{"formula": "Mo", "sg": "Fm-3m", "xc": "PBE+SOC", "density of states within about 0.2 eV of the Fermi energy [states/eV per atom]": 1.321, "average Fermi velocity [10⁵ m/s]": 5.159}
{"formula": "YCuAl", "sg": "P-62m, hexagonal", "xc": "PBEsol", "density of states within about 0.2 eV of the Fermi energy [states/eV per atom]": 0.600}
{"formula": "rocksalt VH", "xc": "PBEsol", "density of states within about 0.2 eV of the Fermi energy [states/eV per atom]": 0.771, "average Fermi velocity [10⁵ m/s]": 3.117}
{"formula": "Zn3SnSSe2Te", "sg": "Pmm2, orthorhombic", "xc": "PBEsol", "density of states within about 0.2 eV of the Fermi energy [states/eV per atom]": 0.207}
{"formula": "ordered PtGe0.25Si0.75", "sg": "Pm, monoclinic", "case": "uniaxial strain ε = -1.6% along [010]", "xc": "PBE", "density of states within about 0.2 eV of the Fermi energy [states/eV per atom]": 0.249, "total energy per atom referenced to zero strain [meV atom⁻¹]": 1.509, "stress along the uniaxial loading direction (positive for tension) [GPa]": -1.908}
{"formula": "rock-salt InAs", "sg": "Fm-3m", "case": "+1.6% biaxial strain in the (111) plane, other dimensions held", "xc": "LDA", "density of states within about 0.2 eV of the Fermi energy [states/eV per atom]": 0.558, "average Fermi velocity [10⁵ m/s]": 8.697, "total energy per atom referenced to zero strain [meV atom⁻¹]": 5.952, "half-trace of the in-plane stress tensor (compression negative) [GPa]": 2.548}
{"formula": "Li2CrSe2", "sg": "P-4m2, tetragonal", "xc": "WC", "density of states within about 0.2 eV of the Fermi energy [states/eV per atom]": 0.411, "spin polarisation in the vicinity of the Fermi level [%]": 100, "largest local magnetic moment (spin contribution) [μ_B]": 3.364}
{"formula": "FeC2N2S2", "sg": "C2/m, monoclinic", "xc": "rev-vdW-DF2", "density of states within about 0.2 eV of the Fermi energy [states/eV per atom]": 0.455, "spin polarisation in the vicinity of the Fermi level [%]": -86.30, "largest local magnetic moment (spin contribution) [μ_B]": 3.372, "observed": "ordered moment 4.95 μB (for Fe, 10 K, neutron powder diffraction)"}
{"formula": "MoSn2S6", "sg": "C2/m, monoclinic", "case": "uniaxial strain ε = -2% along [100]", "xc": "r²SCAN+rVV10", "density of states within about 0.2 eV of the Fermi energy [states/eV per atom]": 0.213, "spin polarisation in the vicinity of the Fermi level [%]": 43.70, "largest local magnetic moment (spin contribution) [μ_B]": 1.535}
{"formula": "WMo2CrN4", "sg": "P3m1, trigonal", "xc": "LDA (VWN)", "remark": "doubtful", "density of states within about 0.2 eV of the Fermi energy [states/eV per atom]": 0.498}
{"formula": "CdNiO2", "sg": "P3m1, trigonal", "case": "using the CdZnO2 cell parameters", "xc": "r2SCAN", "density of states within about 0.2 eV of the Fermi energy [states/eV per atom]": 0.430, "average Fermi velocity [10⁵ m/s]": 2.042, "spin polarisation in the vicinity of the Fermi level [%]": -93.88, "largest local magnetic moment (spin contribution) [μ_B]": 1.583}
{"formula": "MoP", "sg": "P-6m2", "case": "-1% uniaxial strain along [11-20]", "xc": "PBEsol", "density of states within about 0.2 eV of the Fermi energy [states/eV per atom]": 0.376, "average Fermi velocity [10⁵ m/s]": 6.409, "total energy per atom referenced to zero strain [meV atom⁻¹]": 1.265, "stress along the uniaxial loading direction (positive for tension) [GPa]": -2.979}
{"formula": "GaNbCGe", "sg": "R3m, rhombohedral", "xc": "PBE", "density of states within about 0.2 eV of the Fermi energy [states/eV per atom]": 0.434, "average Fermi velocity [10⁵ m/s]": 6.052}
{"formula": "SrZrNi4P4", "sg": "C2/m", "case": "-0.5% biaxial strain in the (100) plane", "xc": "r2SCAN", "density of states within about 0.2 eV of the Fermi energy [states/eV per atom]": 0.305}
{"formula": "ZrCuHg2", "sg": "F-43m", "xc": "PBE", "density of states within about 0.2 eV of the Fermi energy [states/eV per atom]": 0.434, "average Fermi velocity [10⁵ m/s]": 5.499}
{"formula": "orthorhombic Ag3Sn", "case": "(001)-plane biaxial strain: -1.6%", "xc": "PBEsol", "remark": "doubtful: the k-mesh, or the interpolation on it, may be too coarse", "density of states within about 0.2 eV of the Fermi energy [states/eV per atom]": 0.283}
{"formula": "TiTaC2", "sg": "R-3m, rhombohedral", "case": "uniaxial strain ε = +1% along [0001]", "xc": "PBE", "density of states within about 0.2 eV of the Fermi energy [states/eV per atom]": 0.298, "average Fermi velocity [10⁵ m/s]": 6.781}
{"formula": "MoH", "sg": "P42/mmc, tetragonal", "xc": "PBEsol", "density of states within about 0.2 eV of the Fermi energy [states/eV per atom]": 0.537, "average Fermi velocity [10⁵ m/s]": 5.065}
{"formula": "ordered Ta3Ge0.5Si0.5", "sg": "Pm-3, cubic", "case": "(110)-plane biaxial strain: +0.5%", "xc": "r2SCAN", "density of states within about 0.2 eV of the Fermi energy [states/eV per atom]": 0.973}
{"formula": "Ca2GaPb", "sg": "Amm2", "xc": "WC", "density of states within about 0.2 eV of the Fermi energy [states/eV per atom]": 0.332, "average Fermi velocity [10⁵ m/s]": 4.358}
{"formula": "TaNb3VN5", "sg": "Cm", "case": "-2.4% biaxial strain in the (001) plane", "xc": "r2SCAN", "density of states within about 0.2 eV of the Fermi energy [states/eV per atom]": 0.099, "total energy per atom referenced to zero strain [meV atom⁻¹]": 28.71, "half-trace of the in-plane stress tensor (compression negative) [GPa]": -18.84}
{"formula": "YScFe4", "sg": "F-43m, cubic", "xc": "r2SCAN", "density of states within about 0.2 eV of the Fermi energy [states/eV per atom]": 0.747, "spin polarisation in the vicinity of the Fermi level [%]": -19.63, "largest local magnetic moment (spin contribution) [μ_B]": 2.336}
{"formula": "MnS", "sg": "P63/mmc, hexagonal", "case": "at 7.5 GPa", "xc": "PBEsol", "density of states within about 0.2 eV of the Fermi energy [states/eV per atom]": 0.453, "average Fermi velocity [10⁵ m/s]": 2.711, "largest local magnetic moment (spin contribution) [μ_B]": 2.255, "observed": "MnS (α, Fm-3m) at ambient pressure: ordered moment 5 μB (for Mn, 4.2 K)"}
{"formula": "NbPF", "sg": "P-6m2, hexagonal", "xc": "LDA (VWN)", "remark": "doubtful", "density of states within about 0.2 eV of the Fermi energy [states/eV per atom]": 0.436}